* strontium telluride (SrTe) in P6$_3$/mmc, hexagonal, at 3 GPa: PET-MAD-S 1.6 (machine-learned potential) average volume per atom 35 Å3/atom
* MgCdSSe in Pmm2, +0.8% biaxial strain in the (010) plane: PBEsol calculated lowest direct band-gap energy E$_{dir}$ 1.598 eV
* barium mercury selenide BaHgSe$_2$ in Amm2, orthorhombic, +2% axial strain in the [100] direction: PBEsol (remark: without LO-TO splitting) top zone-centre optical mode 231 cm⁻¹
* Zr-Ni-Cu compound Zr$_4$NiCu in P4/mmm, tetragonal: OFR2 average volume per atom 19 Å3/atom
* HfTi$_2$SiO$_8$ in Cmm2, orthorhombic, at 1.5 GPa: r²SCAN calculated lowest direct band-gap energy E$_{dir}$ 2.127 eV
* rocksalt aluminum nitride, -2.4% biaxial strain parallel to (001): HSE06 calculated lowest direct band-gap energy E$_{dir}$ 7.474 eV [expt.: AlN (F-43m): smallest direct gap = 5.93 eV (film, spectroscopic ellipsometry)]
* HfN in P-62m: r²SCAN D(E) averaged from about 0.2 eV below to about 0.2 eV above E$_F$ 0.533 states/eV per atom
* ordered Ge$_{0.25}$Si$_{0.75}$ in P2/m, monoclinic, under biaxial strain of -1.5% in the (010) plane, other dimensions fixed: PET-OMat-S (machine-learned potential) (remark: without LO-TO splitting) top zone-centre optical mode 506 cm⁻¹ [expt.: Ge0.25Si0.75 (diamond-type random alloy, Fd-3m): highest zone-centre phonon = 502 cm⁻¹ (film, 300 K, Raman scattering)]
* RbNaMg2As2 in P4mm: TPSS electron effective mass m* 0.14 m_e
* beryllium magnesium tin arsenide BeMgSn$_2$As$_4$ in I$\bar{4}$2m, tetragonal: rVV10 lowest ω$_{opt}$(Γ) (< 0 if imaginary) 71.27 cm⁻¹
* YGeNO$_2$ in Imma, orthorhombic: PBEsol (remark: without LO-TO splitting) top zone-centre optical mode 767 cm⁻¹
* lithium barium silver phosphide LiBa$_2$AgP$_2$ in P$\bar{6}$m2, hexagonal: PBEsol (remark: without LO-TO splitting) top zone-centre optical mode 364 cm⁻¹